K2NiF4-type Sr2SnO4 in I4/mmm (under biaxial strain of +1% in the (001) plane) was studied in CHGNet 0.3.0 (machine-learned potential), where its energy relative to the unstrained cell equals 1.522 meV/atom and its mean in-plane stress, positive in tension equals 1.509 GPa.

InGa2P3 in P3m1 was studied in r2SCAN, where its bulk modulus equals 81 GPa.

lepidocrocite (HFeO2) in Cmcm (at 10 GPa) was studied in r2SCAN (remark: not the ground state), where its lattice constant a equals 2.983 Å, its lattice constant c equals 3.897 Å, its shortest distance from Fe to its first shell of neighbours equals 1.971 Å and its longest distance from Fe to its first shell of neighbours equals 2.065 Å. In the lab, HFeO2 (Cmcm) shows a = 3.06, b = 12.51, c = 3.87 Å (diffraction, on the paper's own axes).

SnGe7 in P3m1 was studied in PBE, where its volume equals 25.4 Å³ per atom.

Within PBEsol, SnGeS4 in I-4 is found to have a volume of 25.4 Å³ per atom.

Within HSE06@PBE, Al4PAs3 in Pmm2 is found to have a calculated band gap of 1.97 eV.

Ba2ScNbO6 in Amm2 was studied in PBE, where its calculated band gap equals 1.68 eV.

Pt2Pd2GeSi3 in Pm (+3% shear strain between [100] and [010]) was studied in MACE-MPA-0 (machine-learned potential), where its energy relative to the unstrained cell equals 2.637 meV/atom and its shear stress equals 1.827 GPa.

Sn3PtTe8 in P-3m1 was studied in SCAN, where its density of states within about 0.4 eV of the Fermi level equals 0.526 states/eV per atom.

Within PET-OMat-S (machine-learned potential), HfSi4C5 in P3m1 is found to have a lowest optical phonon at the zone centre (negative if imaginary) of 54.91 cm⁻¹.

ZrC in P6_3/mmc was studied in r2SCAN+rVV10, where its volume equals 13.0 Å³ per atom. Experiment gives ZrC (Fm-3m) a volume of 12.98 Å³/atom (298 K, diffraction).

Within LDA, ecandrewsite (ZnTiO3) (remark: doubtful: it includes the strain energy of another functional's geometry) is found to have a formation energy of -2.71 eV per atom. In experiments on it, the formation enthalpy is -309.1 kcal/mol (298 K).